{"formula": "La₂ScTe", "sg": "R-3m, no. 166", "xc": "WC", "density of states within about 0.2 eV of the Fermi energy [states/eV per atom]": 1.407, "Fermi-surface average of v_F [10⁵ m/s]": 1.949}
{"formula": "ZnCs2CdF6", "sg": "P4/mmm", "case": "at 3 GPa", "xc": "PET-OMAD-S (machine-learned potential)", "volume [A^3/atom]": 16}
{"formula": "TiTaIrNi₅", "sg": "Pmm2, no. 25", "xc": "r²SCAN", "arithmetic mean of the Voigt and Reuss shear moduli [GPa]": 116.4, "Hill-averaged Young's modulus [GPa]": 300.5, "ν_H": 0.291, "aggregate compressional wave velocity V_P [km s⁻¹]": 5.710, "polycrystalline transverse sound velocity [km s⁻¹]": 3.102, "elastic Debye temperature θ_D [K]": 446.9}
{"formula": "stannite copper cadmium germanium selenide", "case": "-3% biaxial strain in the (100) plane", "xc": "HSE06", "calculated band gap E_g [eV]": 0.9, "lab value": "unstrained Cu2CdGeSe4 (I-42m): band gap = 1.14 eV (powder, external quantum efficiency edge)"}